Calculated properties

formula	space group	expt.	theory	lattice parameter a [Å]	unit-cell parameter b [Å]	length of lattice vector c [Å]	crystallographic density D<sub>x</sub> [g/cm³]	mean nearest-neighbour distance [Å]	shortest interatomic distance [Å]
orthorhombic PtSi	Pnma	a = 5.577, b = 3.587, c = 5.916 Å (diffraction, on the paper's own axes), density 12.4 g/cm³ (orthorhombic, 298 K)	PBE	5.655	3.629	5.992	12.06	2.438	2.438